First-principles data

According to r2SCAN+rVV10, indium(III) antimonide has a Hill-averaged shear modulus GH of 22.34 GPa, an E_VRH of 57.45 GPa, a C11 of 64.29 GPa, a C12 of 34.80 GPa, a C44 of 29.52 GPa and a VRH Poisson's ratio of 0.285. As measured, it has a shear modulus of 22.1 GPa (isotropic average of measured elastic constants), a Young's modulus of 61.9 GPa (zincblende, isotropic polycrystal average), a C11 of 67.2 GPa (single crystal, 298 K, adiabatic), a C12 of 36.7 GPa (ZnS type, single crystal, adiabatic), a C44 of 30.19 GPa (single crystal, 298 K) and a Poisson's ratio of 0.27 (sphalerite).

According to MACE-MPA-0+D3(BJ) (machine-learned potential), Ba2CaTi3O9 (No. 38) (remark: without LO-TO splitting) has a highest optical phonon frequency at Γ of 811 1/cm.

At the DFT (PBE) level, TlO4Cl (No. 216) shows a calculated direct gap Eg,dir of 4.576 eV.

At the rev-vdW-DF2 level, CTe3S (Cm) shows a lattice parameter a of 13.79 Å, a cell parameter along the b axis of 3.398 Å, a unit-cell edge length c of 10.57 Å, a ρ of 5.881 g cm⁻³, a mean nearest-neighbour (NN) spacing of 2.371 Å and a conventional unit cell angle β of 103.2 deg.

According to PET-OMAD-S (machine-learned potential), CaCdO2 (No. 123) ((001)-plane biaxial strain: +3.6%, cell clamped out of plane) has a strain energy per atom of 27.41 meV/atom and a half-trace of the in-plane stress tensor (compression negative) of 8.279 GPa.

At the MACE-MPA-0 (machine-learned potential) level, Hf2Si3C5 (No. 160) (remark: without LO-TO splitting) shows a highest optical phonon frequency at Γ of 776 1/cm.

According to DFT (PBEsol), Ga8PAs6Sb (No. 25) (biaxially strained by -1% in the (001) plane) has a calculated direct gap Eg,dir of 0.330 eV.

According to DFT (r2SCAN), δ′-niobium mononitride (No. 194) (biaxially strained by +1% in the (0001) plane) has a lowest zone-center optical phonon frequency (negative if imaginary) of 165.3 1/cm.

According to DFT (r2SCAN), B4 magnesia (at the lattice parameters of ZnO) has a calculated direct gap Eg,dir of 4.298 eV. When unstrained MgO (magnesia, Fm-3m) is measured, the band gap is 7.8 eV.

At the DFT (PBEsol) level, TiPb2O6 (No. 21) (remark: doubtful) shows a hole effective mass (harmonic mean over directions) of 7.672 m_e.

According to DFT (PBE), Tb3Ni5Ga (No. 74) has a heat of formation of -0.43 eV/atom.

At the WC level, an isolated sheet of vanadium diselenide shows a mean density of states in a window of roughly ±0.2 eV centred on EF of 0.449 states/eV per atom, a spin polarization near the Fermi level of -6.49 % and a largest atomic spin magnetic moment of 0.855 μ_B.

According to DFT (PBE), ordered AlAs0.5Sb0.5 (No. 115) (biaxially strained by -1% in the (001) plane) has a strain energy per atom of 1.584 meV/atom and a half-trace of the in-plane stress tensor (compression negative) of -0.938 GPa.

At the DFT (PBEsol) level, Fe3Co3Ga2C (P4mm) (at 3 GPa) shows a net spin moment of 0.80 μB per atom.

According to DFT (PBEsol), CsReN2F2 (No. 15) (+2% uniaxial strain parallel to [100]) has a longest N bond length in the first coordination shell of 1.744 Å and an average strain perpendicular to the loading direction of -0.381 %.

At the DFT (PBEsol) level, Hf2Au (No. 139) (biaxially strained by +0.75% in the (001) plane) shows a lowest zone-center optical phonon frequency (negative if imaginary) of 81.52 1/cm.

At the SevenNet-0 (machine-learned potential) level, MnFeCo6 (No. 123) shows a K0 of 137 GPa.

According to PET-OMAD-S (machine-learned potential), PdNi6AgIn4 (Pmm2) (+1.5% biaxial strain in the (001) plane) has a volume per atom of 16.4 Å³ per atom.

According to DFT (PBEsol), MgZnSn2O6 (No. 146) (biaxially strained by -1.5% in the (0001) plane) has a lattice parameter a of 5.210 Å, a unit-cell edge length c of 14.27 Å, a ρ of 6.282 g cm⁻³, a mean nearest-neighbour (NN) spacing of 2.022 Å, a shortest bond length from Sn to its first coordination sphere of 2.021 Å and a longest Sn bond length in the first coordination shell of 2.138 Å.

At the hybrid DFT (HSE06) level, an isolated sheet of PbSnI4 shows a calculated bandgap of 2.81 eV.

At the SevenNet-l3i5 (machine-learned potential) level, Ti2TaNbAl12 (No. 47) shows a heat of formation of -0.41 eV/atom.

At the PW91 level, 2H-gallium antimonide (uniaxial ε_[11-20] = -1.5%, ε⊥ = 0) (remark: doubtful: differences from other cells or methods may come from unequal k-meshes, smearings or other settings) shows a lowest zone-center optical phonon frequency (negative if imaginary) of 41.70 1/cm.

At the MACE-MPA-0 (machine-learned potential) level, ordered PtS0.5Se1.5 (No. 156) (remark: doubtful: it includes the strain energy of another functional's geometry) shows a heat of formation of -0.32 eV/atom.

At the PET-MAD-S 1.6 (machine-learned potential) level, Ge7C (No. 156) shows a C44 of 41.26 GPa.